compound & symmetry & case & functional & atomic volume [Å3/atom] & experiment \\
\hline
ZnPbO₂ & P4mm & - & r2SCAN+rVV10 & 16.1 & - \\
TiTaSi₂ & Cmmm & +0.8% isotropic strain within the (010) plane & LDA & 14.7 & - \\
Hg₂Cd₂S₃Se & Cm & - & Stillinger-Weber (force field) & 25.7 & - \\
delafossite InCuO₂ & - & +1.6% isotropic strain within the (112̄0) plane & SevenNet-l3i5 (machine-learned potential) & 14.4 & unstrained InCuO2 (R-3m): volume = 13.60 Å³/atom (diffraction) \\
Ta3Sn & Pm-3n & - & PBEsol & 18.2 & volume = 18.36 Å³/atom (diffraction) \\
Co₆HfSi₂Ge₄ & P6̄m2 & - & optB88-vdW & 12.9 & - \\
half-Heusler CoTiSb & F4̄3m & - & rev-vdW-DF2 & 17.1 & - \\
SnGe & P6₃mc & - & r²SCAN & 28.6 & - \\
RhMo & R3̄m & +2% isotropic strain within the (0001) plane & PBEsol & 14.8 & - \\
VHfO₄ & P4̄m2 & under an applied pressure of 3 GPa & CHGNet 0.3.0 (machine-learned potential) & 10.6 & - \\
FePd₂LiO₄ & C2/m & +1% isotropic strain within the (010) plane & PBEsol & 10.3 & - \\
SnZnN₂ & R3m & - & PBEsol & 13.5 & - \\
WGeSi₂O₈ & C2/m & - & PBEsol & 9.2 & - \\
double perovskite MoFeBa₂O₆ & - & - & MACE-MPA-0 (machine-learned potential) & 13.8 & volume = 13.13 Å³/atom (diffraction) \\
WTaN₂ & P3m1 & - & PBE & 10.5 & - \\
wurtzite BeS & - & - & PET-MAD-S 1.6 (machine-learned potential) & 14.5 & - \\